When WCoBa2O6 (space group No. 225) is calculated with WC, the density of states within about 0.2 eV of the Fermi level is 0.468 states/eV per atom, the spin polarisation near the Fermi level is -99.93 % and the largest spin moment on one atom is 2.614 μB. In the lab, WCoBa2O6 (Fm-3m) shows an ordered moment of 2 μB (cubic double perovskite, rock-salt ordered, powder, for Co, 2 K, neutron diffraction).
We ran vdW-DF2 on NiBaS2 (space group No. 129) (under uniaxial strain of +2% in the [110] direction, other dimensions fixed) and found that its density of states within about 0.2 eV of the Fermi level is 0.652 states/eV per atom, its energy relative to the unstrained cell is 3.853 meV/atom and its uniaxial stress, positive in tension is 2.464 GPa.
We ran DFT-LDA on VTa3 (space group No. 10) (-0.8% (001) biaxial strain) and found that its density of states within about 0.2 eV of the Fermi level is 1.456 states/eV per atom.
When Nd2NiO4 (space group I4/mmm) (-1% biaxial strain in the (110) plane) is calculated with LAK (remark: doubtful: the cells may be in different spin or electronic states, so their differences needn't come from the stated change), the density of states within about 0.2 eV of the Fermi level is 0.544 states/eV per atom and the spin polarisation near the Fermi level is 96.80 %.